Simulation summary

Calculations on Al$_{2}$In$_{2}$SbAs$_{3}$ (space group P$\bar{4}$m2) (+1.5% uniaxial strain along [001]) with MACE-MPA-0 (machine-learned potential) yield a volume per atom of 27.7 Å³ per atom. Calculations on Lu$_{2}$O$_{2}$S (space group P$\bar{3}$m1) with TM yield a theoretical bandgap energy of 3.01 eV. When it is measured, the optical gap is 4.48 eV (at an unstated temperature, by diffuse reflectance, on a powder). With LDA, we obtain for CuO₈PtRu₂ (space group Immm) a theoretical bandgap energy of 0.00 eV. With LDA, we obtain for SnGa$_{2}$MgN$_{4}$ (space group I$\bar{4}$2m) a volume per atom of 12.2 Å³ per atom. With PBEsol, we obtain for Rb4AuI2Cl (space group P2/m) a formation energy of -1.32 eV per atom. Calculations on HgCd$_{2}$Se$_{3}$ (space group Cc) (+1.5% biaxial strain in the (001) plane) with MACE-MPA-0 (machine-learned potential) yield a lowest zone-center optical phonon frequency (negative if imaginary) of 26.31 cm-1. Calculations on Cs2CaMg2S4 (space group C2/m) with r2SCAN yield a volume per atom of 28.4 Å³ per atom. Calculations on Cd$_{5}$S$_{2}$Te$_{3}$ (space group I$\bar{4}$m2) with WC yield a lowest zone-center optical phonon frequency (negative if imaginary) of 11.41 cm-1.